First-principles data

## (111) Ca₃₂Ti₇WN₃₂ surface [P1]
DFT-r2SCAN results
surface energy σ: 1.08 J m-2

## TaRu₅Si₄ [P4/mmm]
DFT-r2SCAN results
K_0: 277 GPa

## Sc3SiSe2 [C2/c]
r²SCAN, for its lowest face results
E_surf: 0.67 J m-2
WF: 3.49 eV

## Bi₃InO₆ [Cmc2₁]
DFT-r2SCAN results
D_calc: 8.70 g/cm^3
energy relative to competing phases: 85 meV per atom
cohesive energy (E_coh): 3.97 eV/atom

## Al₁₀Ge₂O₁₉ [Cmc2₁]
DFT-HSE06 results
calculated energy band gap: 4.16 eV

## Ca2OsAl3 [P63/mmc], temperature: 1500
PET-MAD, by classical dynamics at 300 K results
linear CTE at room temperature (MD, universal potential): 13.7 ppm/K

## UIrGa₅ [P4/mmm]
DFT-r2SCAN results
atomic volume: 18.1 Å3/atom
measured: volume 17.96 Å³/atom (diffraction)

## (001) Ti₂CuSb₃ surface [P4̄m2]
DFT-r2SCAN results
surface energy σ: 0.68 J m-2

## CaAu₂Si [Pnma]
DFT-r2SCAN results
average energy of a set of vacancies: 0.85 eV

## Hf₃Bi₂Sb [Cmcm]
r²SCAN+rVV10 results
enthalpy of formation: -0.42 eV/atom

## La₆HfO₁₂ [R3̄]
DFT-r2SCAN results
atomic volume: 16.3 Å3/atom

## In5Te [Cm]
DFT-r2SCAN results
calculated energy band gap: 0.00 eV

## K₂S₅ [P2₁2₁2₁]
r²SCAN+rVV10 results
elongation of the equilibrium crystal habit: 1.04
ECS flatness: 1.025
percentage of total facet area from the dominant form in the equilibrium morphology: 27 %
mean specific surface energy of the Wulff polyhedron: 0.26 J m-2
formation energy E_f of 5 nm NPs: -0.669 eV/atom
sphericity Ψ of the equilibrium particle shape: 0.91

## ZrTiTe3 [P21/m]
r²SCAN+rVV10 results
D_calc: 6.48 g/cm^3
energy relative to competing phases: 17 meV per atom
cohesive energy (E_coh): 4.66 eV/atom
N(E_F): 0.46 per eV per atom

## VPt₈ [I4/mmm]
DFT-r2SCAN results
D_calc: 19.85 g/cm^3
energy relative to competing phases: -31 meV per atom
cohesive energy (E_coh): 5.86 eV/atom
N(E_F): 1.05 per eV per atom

## Rb2HgSnTe4 [I-42m]
HSE06+D3 results
calculated E_g^dir: 1.54 eV
calculated band gap with SOC: 0.95 eV
D_calc: 6.18 g/cm^3
energy relative to competing phases: -33 meV per atom

## Ti₃IrN [Imma]
DFT-r2SCAN results
magnetic moment per atom: 0.00 μ_B/atom

## InAsF6 [R-3], start: r²SCAN
GW (G₀W₀@r²SCAN) results
calculated energy band gap: 7.24 eV

## Li₃PaS₄ [P2/c]
r²SCAN+rVV10 results
remark: or more
maximum directional electron effective mass: 50 m0

## Sc₂Si₃O₉ [P6₃/mcm]
DFT-r2SCAN results
elastic shear modulus: 53 GPa
Young's modulus (Y): 143 GPa

## Ba6ThO8 [Fm-3m]
DFT-HSE06 results
calculated energy band gap: 4.07 eV

## K₂TlGdI₆ [C2]
an estimate of Ce³⁺'s light (r²SCAN+U ΔSCF and a learned potential's force constants) results
estimated ΔE_Stokes(Ce³⁺): 0.08 eV
estimated bandwidth of each component of the Ce³⁺ emission doublet at room temperature: 107 meV

## (101̄2) gamma-Nb₅Si₃ surface
DFT-PBEsol results
work function φ: 4.32 eV

## InSiSe3 [R-3]
HSE06+D3 results
atomic volume: 23.6 Å3/atom

## Mg2VO3 [I4/mmm]
DFT-HSE06 results
calculated E_g^dir: 3.71 eV
D_calc: 4.28 g/cm^3
energy relative to competing phases: 12 meV per atom

## La₂TiN₃ [C2/c]
DFT-r2SCAN results
K_0: 126 GPa

## TiBi₄ [P4/mcc]
r²SCAN+rVV10 results
K_0: 36 GPa

## (110) TmAuGa₂ surface [Cmcm]
learned potential, on a structure that it relaxed and DFT didn't results
CO adsorption energy E_ads by machine-learned force field (MLFF-optimised geometry, not re-optimised with DFT): -0.55 eV

## MgZnSn₂As₄ [I4̄]
DFT-HSE06 results
calculated E_g^dir: 0.98 eV
calculated band gap with SOC: 0.87 eV

## (210) CNSOF₅ surface [Pnma]
r²SCAN+rVV10 results
surface energy σ: 0.12 J m-2

## (103) TmCu₂Ge₂ surface [I4/mmm]
DFT-r2SCAN results
r2SCAN E_ads(H₂O, molecular): -0.94 eV

## Au₅Pb [F4̄3m]
r²SCAN+rVV10 results
atomic volume: 19.8 Å3/atom